Crystal	Symmetry	System	Method	Remark	Result	lab value
Ta3AsP2	P-6m2	sulfur-for-phosphorus substitution, site fraction 1/8	r²SCAN	-	cell length a 3.345 Å; unit-cell parameter c 10.06 Å; mean dopant–neighbour distance over the 6 closest atoms 2.538 Å; volumetric strain based on volume per atom -0.290 %	-
delta′-NbN	P63/mmc	rhodium-for-niobium substitution, site fraction 1/18	r²SCAN	-	electronic DOS in a window of about ±0.4 eV centered on the Fermi energy 0.208 states/eV per atom	-
Sb2SeTe2	P-1	2D sheet, 2 ML	rev-vdW-DF2	-	calculated lowest direct band-gap energy E_dir 0.419 eV	bulk Sb2SeTe2 (alloy, R-3m): band gap = 0.42 eV (98 K, FTIR)
GeSi2	P-4m2	neutral Si vacancy (site 2 of 5), 48-atom cell	r²SCAN	-	mean radial displacement of the defect's first coordination shell (positive outward) -0.104 Å; displacement d_max of the most displaced host atom 0.212 Å	-
Ti2Ni2GeSi	Pmc21	-	r²SCAN	-	electronic DOS in a window of about ±0.4 eV centered on the Fermi energy 0.484 states/eV per atom	-
Y3CuSiSe7	P63	iodine-for-selenium substitution (site 2 of 3), site fraction 1/14	r²SCAN	-	cell length a 10.43 Å; unit-cell parameter c 6.029 Å; mean separation between the doped site and its nearest neighbour (NN) 2.563 Å; volumetric strain based on volume per atom 2.101 %	-
Pd7Al3	C2/m	-	MACE-MPA-0 (machine-learned potential)	-	enthalpy of formation -0.8 eV atom⁻¹	-
Ti3Te2	I4/mmm	2D sheet, 2 ML	r2SCAN+D3(BJ)	-	⟨d_NN⟩ 2.806 Å; vertical height h between the lowest and highest atoms 14.45 Å; average interlayer spacing 8.780 Å	-
skutterudite BaPt4Ge12	-	copper-for-platinum substitution, site fraction 1/8	r²SCAN	-	cell length a 8.701 Å; mean dopant–neighbour distance over the 6 closest atoms 2.475 Å; volumetric strain based on volume per atom -0.582 %	-
Ga2STe2	Imm2	(100) surface, 8.2 Å film	HSE06	-	calculated lowest direct band-gap energy E_dir 2.396 eV	-
FeIr3	P4/mmm	-	PBEsol	-	electronic DOS in a window of about ±0.4 eV centered on the Fermi energy 1.086 states/eV per atom; largest atomic spin magnetic moment 2.262 Bohr magnetons	-
CuSiO3	Pmma	titanium-for-silicon substitution, x_Ti = 25%	LDA	not the ground state; doubtful	calculated widest DOS gap near the Fermi level E_F 1.775 eV	undoped CuSiO3 (dehydrated dioptase, R-3): band gap = 3.52 eV (powder, 300 K, UV-VIS reflectance)
Ir4NiPd4	Imm2	-	HSE06	-	mean atomic volume 14 A^3/atom	-
Zr2AuC	Cmcm	(100) surface plane, 8.1 Å thick layer	r²SCAN	-	⟨d_NN⟩ 2.358 Å; film thickness (nucleus to nucleus) 6.699 Å; separation of the closest pair of atoms 2.152 Å	-
Hf4TiC2N3	Immm	S substituting for C, 1 in 6	r²SCAN	-	cell length a 3.232 Å; unit-cell parameter b 4.574 Å; unit-cell parameter c 16.12 Å; mean dopant–neighbour distance over the 6 closest atoms 2.463 Å; volumetric strain based on volume per atom 2.753 %	-
MgV2Cl6	C2/m	-	PBEsol+DMFT	not the ground state	largest long-lived d-shell local moment in the paramagnetic state 2.970 Bohr magnetons; maximum equal-time d-shell moment 3.046 Bohr magnetons	-
CaZnGe	P-62m	-	SevenNet-l3i5 (machine-learned potential)	-	C44 29.01 GPa; ν_VRH 0.299; aggregate compressional wave velocity V_P 4.173 km/s; transverse sound velocity v_t of the polycrystalline aggregate 2.233 km/s; elastic Debye temperature θ_D 269.3 K	-
ScPdP	P31m	neutral phosphorus vacancy (next to 6 Pd and 3 Sc), supercell of 27 atoms	HISS	-	electronic DOS in a window of about ±0.4 eV centered on the Fermi energy 0.150 states/eV per atom	-
Mg3ZnO4	P-43m	phosphorus-for-oxygen substitution, site fraction 1/16	HSE06	doubtful: it includes the strain energy of another functional's geometry	substitution energy 7.1 eV	-
Sc5Pd4Al	P4/mmm	-	WC	-	electronic DOS in a window of about ±0.2 eV centered on the Fermi energy 0.661 states/eV per atom	-
Sr2Pt3PdAl4	P-4m2	neutral strontium vacancy, supercell of 30 atoms	HSE06	-	electronic DOS in a window of about ±0.4 eV centered on the Fermi energy 0.379 states/eV per atom	-
CaB2H8	P42/m	neutral hydrogen vacancy (site 3 of 3), supercell of 44 atoms	PBEsol	-	total spin magnetic moment of the cell 1 Bohr magnetons; largest atomic spin magnetic moment 0.110 Bohr magnetons	-
Hf2ZrTiSe8	C2/m	In substituting for Hf, 1 in 8	HSE06+D3(BJ)	-	calculated widest DOS gap near the Fermi level E_F 0.758 eV; calculated HOMO-LUMO energy gap ΔE_HL 0.000 eV	-
KGaPo2	I4/mcm	(101) surface plane, 8.2 Å thick layer	MS1	doubtful: it includes the strain energy of another functional's geometry	surface energy γ 0.3 J/m2	-
Ti2RuPtBi2	I-42d	-	LDA	-	harmonic average of the effective mass of holes over crystal directions 0.512 m_e	-
YVO4	I41/amd	Sc substituting for V, 1 in 6	HSE06	-	calculated widest DOS gap near the Fermi level E_F 3.037 eV; calculated HOMO-LUMO energy gap ΔE_HL 0.000 eV; total spin magnetic moment of the cell 2 Bohr magnetons; largest atomic spin magnetic moment 0.428 Bohr magnetons	undoped YVO4 (I41/amd): band gap = 3.5 eV (host of activated phosphor)
SnZnSSe	-	bromine-for-selenium substitution in a sheet, x_Br = 11.1%	LDA	doubtful	total spin magnetic moment of the cell 0.500 Bohr magnetons; largest atomic spin magnetic moment 0.077 Bohr magnetons	-
SrCa5Se6	C2/m	As substituting for Se (site 1 of 2), 1 in 18	r²SCAN	doubtful: differences from other cells or methods may come from unequal k-meshes, smearings or other settings	largest atomic spin magnetic moment 0.556 Bohr magnetons	-
NaBeSb	P4/nmm	-	HSE06	-	calculated bandgap 1.0 eV	-
Mg14CuAl	P-6m2	neutral copper self-interstitial, 48-atom cell, chemical potentials of the pure elements	SG4	doubtful: it includes the strain energy of another functional's geometry	formation enthalpy 0.3 eV	-
TiPd4Al3	R-3m	(11-20) surface plane, 8.7 Å thick layer	PBEsol	-	electronic DOS in a window of about ±0.2 eV centered on the Fermi energy 0.590 states/eV per atom	-
TaV3Mo4	Pmmm	tungsten-for-vanadium substitution (site 1 of 2), site fraction 1/12	PBEsol	-	substitution energy 0.0 eV	-